{"compound": "beta-GaN", "method": "r2SCAN+D4", "remark": "without LO-TO splitting", "top optical phonon [cm-1]": 554, "observed": "highest zone-centre phonon = 552 cm⁻¹"}
{"compound": "SnSi₂C₃", "space_group": "Cmc2₁, no. 36", "method": "PET-OMAD-S (machine-learned potential)", "remark": "without LO-TO splitting", "top optical phonon [cm-1]": 807}
{"compound": "Fe₃Pt₂Ni₅", "space_group": "C2/m, no. 12", "method": "PET-OMat-S (machine-learned potential)", "remark": "without LO-TO splitting", "top optical phonon [cm-1]": 279}
{"compound": "BaTe₃", "space_group": "P4̄2₁m, no. 113", "method": "r²SCAN", "remark": "without LO-TO splitting", "top optical phonon [cm-1]": 168}
{"compound": "CuI", "space_group": "P4/nmm", "system": "-1% uniaxial strain along [110]", "method": "PBE+D3(BJ)", "remark": "without LO-TO splitting", "top optical phonon [cm-1]": 159, "observed": "unstrained CuI (F-43m): highest zone-centre phonon = 133 cm⁻¹ (single crystal, 80 K, Raman)"}
{"compound": "hexagonal HgO", "system": "+1.5% uniaxial strain along [1-100], other dimensions held", "method": "r2SCAN+D3(BJ)-ATM", "remark": "without LO-TO splitting", "top optical phonon [cm-1]": 596}
{"compound": "PbO", "system": "atomically thin sheet", "method": "r²SCAN", "remark": "without LO-TO splitting", "top optical phonon [cm-1]": 538}
{"compound": "L12 Pd3Fe", "space_group": "Pm-3m", "method": "GGA-PBE", "remark": "without LO-TO splitting", "top optical phonon [cm-1]": 209}
{"compound": "Fe2Co3Ni3", "space_group": "Pmmm", "method": "PET-OMat-S (machine-learned potential)", "remark": "without LO-TO splitting", "top optical phonon [cm-1]": 276}
{"compound": "CuZnO₂", "space_group": "P4/mmm, no. 123", "method": "GGA-PBE", "remark": "without LO-TO splitting", "top optical phonon [cm-1]": 433}
{"compound": "RuPtNiSi₆", "space_group": "P3m1, no. 156", "method": "PET-OMat-S (machine-learned potential)", "remark": "without LO-TO splitting", "top optical phonon [cm-1]": 359}
{"compound": "TaW₂N₃", "space_group": "R32, no. 155", "method": "PET-OMat-S (machine-learned potential)", "remark": "without LO-TO splitting", "top optical phonon [cm-1]": 521}
{"compound": "HfMg₂", "space_group": "Fd3̄m, no. 227", "method": "GGA-PBEsol", "remark": "without LO-TO splitting", "top optical phonon [cm-1]": 447}
{"compound": "NaLiSe2", "space_group": "P63/mmc", "method": "DFT-LDA", "remark": "without LO-TO splitting", "top optical phonon [cm-1]": 260}
{"compound": "In3GaSe3S", "system": "sheet, -0.75% biaxial strain in its plane", "method": "PET-OMAD-S (machine-learned potential)", "remark": "without LO-TO splitting", "top optical phonon [cm-1]": 298}
{"compound": "SiO₂", "space_group": "P6₃22, no. 182", "method": "non-SCC DFTB (tight binding)", "remark": "without LO-TO splitting", "top optical phonon [cm-1]": 1241, "observed": "SiO2 (P42/mnm): highest zone-centre phonon = 966.2 cm⁻¹ (Raman)"}